Calculated properties

1. delafossite PdCoO2 [R-3m], Ca substituting for Co, 1 in 7: DFT (r2SCAN) a 2.883 angstrom, unit-cell parameter c 17.84 angstrom, average distance from the impurity site to the 6 nearest atoms 2.169 angstrom, ΔV/V (per-atom volumes) 4.658 %
2. tetragonal ZrPd₂Al₅ [I4/mmm]: OFR2 density of states within about 0.2 eV of the Fermi energy 0.203 states/eV per atom
3. monoclinic La₂YScO₆ [P2₁/c], (0 1 0) slab, 11.8 Å slab: DFT (PBEsol) EA 2.01 eV
4. RaGa2Br6 [R3], sheet, 4 layers: HSE06+D3(BJ) calculated energy band gap 4.10 eV
5. tetragonal silver indium telluride (AgInTe₂) [I4̄2d], beryllium at the indium position (Be(In)), 1 out of 8: hybrid DFT (HSE06) (remark: doubtful) ΔE_sub 1.15 eV
6. trigonal sodium bismuthide (Na₃Bi) [P3̄c1]: DFT (r2SCAN) calculated energy band gap 0.26 eV [expt.: Na3Bi (monolayer (single triple layer), (001) oriented, P63/mmc): band gap 0.44 eV (monolayer, film, 5 K, scanning tunnelling spectroscopy)]
7. Ag2SnTe3 [Fdd2], (010) surface, 20.3 Å film: HISS E_vac − E_VBM 5.62 eV
8. tetragonal Sc₂ZrGa₂ [P4/mbm], tin at the gallium position (Sn(Ga)), 1 out of 12: hybrid DFT (HSE06) ΔE_sub -0.04 eV
9. hexagonal CsY₂TlSe₄ [P6̄m2], (112̄0) slab, 6.2 Å slab: DFT (PBEsol) calculated smallest direct gap 1.446 eV
10. monoclinic Sc₂Cu₂Zn₃ [C2/m], cadmium at the zinc position (Cd(Zn)) (12-fold site), 1 out of 12: DFT (PBEsol) density of states within about 0.4 eV of the Fermi energy 0.601 states/eV per atom
11. triclinic bismuth tantalate, iridium at the tantalum position (Ir(Ta)) (site 1 of 2), 1 out of 4: DFT (r2SCAN) a 5.563 angstrom, b 7.684 angstrom, unit-cell parameter c 7.754 angstrom, average distance from the impurity site to the 6 nearest atoms 1.959 angstrom, ΔV/V (per-atom volumes) -1.264 %
12. monoclinic Ba₄AgGe [C2/c], (0 0 1) slab, 6.2 Å slab: PET-OMAD-S (machine-learned potential) surface energy σ 0.12 J/m^2
13. D022 VPt₃, (1 0 0) slab, 5.8 Å slab: vdW-DF-cx vacuum work function 4.96 eV
14. hexagonal Fe₃As [P6₃/mmc]: HSE03 total magnetic moment per atom 2.08 μB per atom
15. L12 TaRh3 [Pm-3m]: DFT (r2SCAN) density of states within about 0.4 eV of the Fermi energy 0.577 states/eV per atom
16. Bi2S3 [P-1], neutral S vacancy (5-fold site), 30-atom cell, S-rich: DFT (PBEsol) ΔE_f 1.92 eV
17. orthorhombic Zr₄GaC₂ [Cmcm], neutral gallium-site vacancy (V(Ga)), 42-atom supercell: r2SCAN-L density of states within about 0.4 eV of the Fermi energy 0.568 states/eV per atom
18. orthorhombic SrAg₂InGa [Imm2], (0 1 0) slab, 4.5 Å slab: vdW-DF-C09 density of states within about 0.2 eV of the Fermi energy 0.562 states/eV per atom
19. monoclinic NaSnF₂Cl [P2₁/m]: DFT (r2SCAN) (remark: doubtful: it includes the strain energy of another functional's geometry) E_form -2.28 eV per atom
20. Ba2PdAu3Zn4 [P-4m2], neutral Au vacancy (5-fold site), 30-atom cell, from the pure elements: DFT (r2SCAN) ΔE_f 1.67 eV
21. monoclinic ordered GaTe₀.₃₇₅Se₀.₆₂₅ [Cm]: r2SCAN+rVV10 volume per atom 26.7 Å³ per atom
22. orthorhombic IrAg₂Zn₈ [Immm], (0 1 0) slab, 10.1 Å slab: hybrid DFT (HSE06) vacuum work function 4.37 eV
23. tetragonal In₂Se₅ [I4/m], (1 0 0) slab, 7.3 Å slab: MS0 EA 3.96 eV
24. D03 trimanganese silicide, chromium at the silicon position (Cr(Si)), 1 out of 8: SOGGA (remark: doubtful: it includes the strain energy of another functional's geometry) ΔE_sub 15.37 eV
25. monoclinic VNbO₄ [C2/m], (1 1 0) slab, 3.7 Å slab: hybrid DFT (HSE06) EA 3.70 eV
26. orthorhombic ZrMnZn₂Cu₂ [Imm2]: hybrid DFT (HSE06) (remark: doubtful: it includes the strain energy of another functional's geometry) formation energy referenced to the F4̄3m phases of ZrMnZn₄ and ZrMnCu₄ -62.20 meV per atom
27. cubic MgTiAuAg [F4̄3m]: DFT (PBEsol) elastic stiffness c44 76.62 GPa, Poisson's ratio (Hill) 0.339, polycrystalline longitudinal sound velocity 4.338 km s⁻¹, aggregate shear-wave velocity V_S 2.143 km s⁻¹, Θ_D (elastic) 279.5 K
28. Zr2CoNi [P21/m], (010) surface, 4.0 Å film: HISS vacuum work function 3.94 eV
29. orthorhombic ordered Mg₀.₅Zn₀.₅GaAlO₄ [Imm2]: DFT (PBEsol) (remark: doubtful) hole conductivity effective mass (directional harmonic mean) 1.972 m0
30. Ru2Cu3Al10 [P-1]: DFT (r2SCAN) density of states within about 0.4 eV of the Fermi energy 0.382 states/eV per atom
31. orthorhombic NbPtSi [Pnma]: DFT (r2SCAN) a 6.463 angstrom, b 3.819 angstrom, unit-cell parameter c 7.385 angstrom, calculated density 11.52 g cm⁻³, mean nearest-neighbor separation 2.486 angstrom, mean bond length at the Nb site for 13-fold coordination 2.902 angstrom [expt.: a = 6.411, b = 3.817, c = 7.356 Å (diffraction, on the paper's own axes)]
32. orthorhombic YScN₂ [Pmm2], neutral scandium-site vacancy (V(Sc)) (site 2 of 4), 32-atom supercell: DFT-LDA (remark: doubtful) net spin magnetic moment per cell 0.002 μB, largest atomic spin magnetic moment 0.000 μB